Simulation summary

crystal	symmetry	system	functional	remark	result	experiment
AuCu2	P-3m1, no. 164	-2% uniaxial strain along [0001]	revPBE	-	lowest optical phonon at the zone centre (negative if imaginary) 73.33 cm⁻¹	-
SnSSe	-	sheet, +1.6% biaxial strain in its plane	GGA-PBEsol	-	lowest optical phonon at the zone centre (negative if imaginary) 133.0 cm⁻¹	-
NiSi	Pmmn	-2.25% uniaxial strain along [100], other dimensions held	GGA-PBEsol	-	lowest optical phonon at the zone centre (negative if imaginary) 181.8 cm⁻¹	-
NaTlIn2C2	P-6m2, no. 187	-	PET-MAD-S 1.6 (machine-learned potential)	-	lowest optical phonon at the zone centre (negative if imaginary) 31.10 cm⁻¹	-
Ga2BC2	I4/mmm, no. 139	-	MACE-MPA-0 (machine-learned potential)	-	lowest optical phonon at the zone centre (negative if imaginary) -173.8 cm⁻¹	-
InGa2N3	I-4m2, no. 119	-1% biaxial strain in the (001) plane	GFN1-xTB (tight binding)	-	lowest optical phonon at the zone centre (negative if imaginary) 88.91 cm⁻¹	-
Mg3ZnO4	Pm-3m	+2.4% uniaxial strain along [111], other dimensions held	GGA-PBEsol	-	lowest optical phonon at the zone centre (negative if imaginary) 174.3 cm⁻¹; mean electronic relative permittivity 3.768; long-wavelength refractive index (mean over directions) 1.941; birefringence (extraordinary less ordinary index) 0.014	-
Ti2PdZn	P4/mmm	-1% biaxial strain in the (001) plane	GGA-PBEsol	-	lowest optical phonon at the zone centre (negative if imaginary) 114.0 cm⁻¹	-
NiAl9	P-6m2	-	MACE-MPA-0 (machine-learned potential)	-	lowest optical phonon at the zone centre (negative if imaginary) 24.53 cm⁻¹	-
Ta2TiVSi4	P2/m	-	PET-OMat-S (machine-learned potential)	-	lowest optical phonon at the zone centre (negative if imaginary) -34.55 cm⁻¹	-
TaNS	C2/m, no. 12	-	SevenNet-l3i5 (machine-learned potential)	doubtful: it relaxed to a cell whose proportions differ from the given one's by over 8%	lowest optical phonon at the zone centre (negative if imaginary) 30.81 cm⁻¹	-
YSc2GaN4	I4/mmm, no. 139	on the lattice of YSc2InN4	PET-OMat-S (machine-learned potential)	-	lowest optical phonon at the zone centre (negative if imaginary) -171.0 cm⁻¹	-
HgZn2SeTe2	I-4m2, no. 119	-	GGA-PBE	-	lowest optical phonon at the zone centre (negative if imaginary) 27.13 cm⁻¹	-
wurtzite indium nitride	-	-	r²SCAN	-	lowest optical phonon at the zone centre (negative if imaginary) 87.05 cm⁻¹	-
cooperite (platinum(II) sulfide)	-	+1% biaxial strain in the (001) plane	optB88-vdW	-	lowest optical phonon at the zone centre (negative if imaginary) 99.75 cm⁻¹	-
GaAl2N3	P-3m1, no. 164	+3.6% biaxial strain in the (10-10) plane, other dimensions held	GGA-PBEsol	-	lowest optical phonon at the zone centre (negative if imaginary) 122.0 cm⁻¹; mean electronic relative permittivity 6.359; long-wavelength refractive index (mean over directions) 2.522	GaAl2N3 (alloy, P63mc): refractive index 2.174 (film, in the basal plane, prism coupling at 632.8 nm)
Li2SbPO6	R-3, no. 148	-	vdW-DF-C09	-	lowest optical phonon at the zone centre (negative if imaginary) 107.9 cm⁻¹	-
Ge5Si3	P3m1, no. 156	-2.4% uniaxial strain along [11-20]	LDA	-	lowest optical phonon at the zone centre (negative if imaginary) 55.83 cm⁻¹	-
BaCa2PbSe	P4/mmm	-	GGA-PBE	-	lowest optical phonon at the zone centre (negative if imaginary) -68.91 cm⁻¹	-
MoSeTe	P63mc, no. 186	+1% biaxial strain in the (0001) plane, other dimensions held	PBE+D3(BJ)	-	lowest optical phonon at the zone centre (negative if imaginary) 29.63 cm⁻¹	-
RuRhPtNi	Pmmm, no. 47	-	SevenNet-0 (machine-learned potential)	-	lowest optical phonon at the zone centre (negative if imaginary) 31.45 cm⁻¹	-
InAl3N4	P3m1	-2.4% uniaxial strain along [0001]	PET-OMat-S (machine-learned potential)	-	lowest optical phonon at the zone centre (negative if imaginary) 98.66 cm⁻¹	-
Mg2CoAg	P4/mmm, no. 123	-	PET-OMat-S (machine-learned potential)	-	lowest optical phonon at the zone centre (negative if imaginary) 114.0 cm⁻¹	-
RuFe3Sn4	R3, no. 146	-	PET-OMat-S (machine-learned potential)	-	lowest optical phonon at the zone centre (negative if imaginary) 68.05 cm⁻¹	-
SiGe	Pmma, no. 51	-2% biaxial strain in the (010) plane	rSCAN	-	lowest optical phonon at the zone centre (negative if imaginary) 103.8 cm⁻¹	-
IrCoNi2Si4	Pm	-	SevenNet-0 (machine-learned potential)	-	lowest optical phonon at the zone centre (negative if imaginary) 105.2 cm⁻¹	-
CdZnSe2	P3m1, no. 156	-	MACE-MPA-0 (machine-learned potential)	-	lowest optical phonon at the zone centre (negative if imaginary) 41.11 cm⁻¹	-
Au2Pb	Fd-3m, no. 227	-2% biaxial strain in the (001) plane	r²SCAN	-	lowest optical phonon at the zone centre (negative if imaginary) -27.39 cm⁻¹	-
Sn3Pb2Si	P3m1, no. 156	-	MACE-MPA-0 (machine-learned potential)	-	lowest optical phonon at the zone centre (negative if imaginary) 23.37 cm⁻¹	-
Sn2ZnSeTe2	P3m1, no. 156	-	GGA-PBE	-	lowest optical phonon at the zone centre (negative if imaginary) 15.66 cm⁻¹	-
tin diselenide	-	two-dimensional crystal	PET-OMAD-S (machine-learned potential)	-	lowest optical phonon at the zone centre (negative if imaginary) 109.4 cm⁻¹	-
InAlNSb	P3m1	-	GGA-PBEsol	-	lowest optical phonon at the zone centre (negative if imaginary) 60.66 cm⁻¹	-